Calculated properties

Within HISS, orthorhombic magnesium copper boride MgCu₃B (space group Amm2, #38) is found to have a cell volume per atom of 13 A^3/atom.
rhombohedral cobalt iron oxide CoFeO₃ (space group R3c, #161) was studied in r2SCAN (remark: doubtful), where its cell volume per atom equals 9 A^3/atom.
Within PBEsol, triclinic silver zinc indium telluride AgZnInTe₃ (space group P1, #1) is found to have a cell volume per atom of 31 A^3/atom.
tetragonal AgPbSeF (space group P4/nmm, #129) (biaxially strained by -1% in the (001) plane) was studied in N12, where its cell volume per atom equals 20 A^3/atom.
Within PET-MAD-S 1.6 (machine-learned potential), BaSrAuGa (space group R3m) is found to have a cell volume per atom of 38 A^3/atom.
rhombohedral Cd₃ZnSTe₃ (space group R3m, #160) was studied in r2SCAN, where its cell volume per atom equals 31 A^3/atom.
Within PET-MAD-S 1.6 (machine-learned potential), HfIr2Zn (space group P4/mmm) is found to have a cell volume per atom of 15 A^3/atom.
Within rVV10, rhombohedral CaS₂O₆ (space group R3, #146) is found to have a cell volume per atom of 17 A^3/atom.
Within r2SCAN, trigonal titanium niobium carbide TiNb₃C₂ (space group P3m1, #156) is found to have a cell volume per atom of 14 A^3/atom.
orthorhombic Nb-Pd compound Nb₂Pd (space group Fmmm, #69) was studied in LDA, where its cell volume per atom equals 16 A^3/atom.
orthorhombic Pd-Sn compound PdSn₄ (space group Ccce, #68) was studied in r2SCAN, where its cell volume per atom equals 24 A^3/atom. In experiments on PdSn4 (Ccce), the volume is 23.55 Å³/atom (diffraction).
Within MACE-MPA-0 (machine-learned potential), orthorhombic lead platinum oxide PbPtO₄ (space group Cmmm, #65) is found to have a cell volume per atom of 13 A^3/atom.
orthorhombic Cu₂GeS₂Se (space group Imm2, #44) (biaxially strained by -1% in the (001) plane) was studied in r2SCAN, where its cell volume per atom equals 19 A^3/atom.
Within HSE06, tetragonal Ta-W-Cr compound Ta₄WCr (space group P4/mmm, #123) is found to have a cell volume per atom of 17 A^3/atom.
cubic Rh-Cu-Pb compound Rh₂CuPb (space group Fm-3m, #225) was studied in HSE06, where its cell volume per atom equals 15 A^3/atom.
rhombohedral BaCdSe₂O₆ (space group R-3, #148) was studied in SCAN+rVV10, where its cell volume per atom equals 16 A^3/atom. Experimentally, BaCdSe2O6 (Pnma) has a volume of 16.10 Å³/atom (273 K, diffraction).
orthorhombic HfTi₂SiO₈ (space group Cmm2, #35) (pressure: 3 GPa) was studied in r²SCAN+D3(BJ)-ATM, where its cell volume per atom equals 10 A^3/atom.
rock-salt NaBr (space group Fm-3m) (at 1.5 GPa) was studied in PBEsol+D3(BJ), where its cell volume per atom equals 23 A^3/atom. When NaBr (Fm-3m) at ambient pressure is measured, the volume is 26.64 Å³/atom (diffraction).
Within PBEsol, tetragonal Nb-Ir-Al compound NbIrAl₂ (space group P4/mmm, #123) is found to have a cell volume per atom of 15 A^3/atom.
MnSi4 (space group I4/mmm) was studied in PET-OMat-S (machine-learned potential), where its cell volume per atom equals 15 A^3/atom.
Within r2SCAN, tetragonal Ga₂SSe₂ (space group I4₁md, #109) is found to have a cell volume per atom of 28 A^3/atom.
Within PBEsol, orthorhombic AlB₂N₃ (space group Imm2, #44) (pressure: 4 GPa) is found to have a cell volume per atom of 7 A^3/atom.
Within PBEsol, orthorhombic InGa₃P₂As₂ (space group Amm2, #38) is found to have a cell volume per atom of 23 A^3/atom.
Within PET-OMat-S (machine-learned potential), trigonal barium lanthanum palladium phosphide BaLaPd₂P₂ (space group P-3m1, #164) is found to have a cell volume per atom of 23 A^3/atom.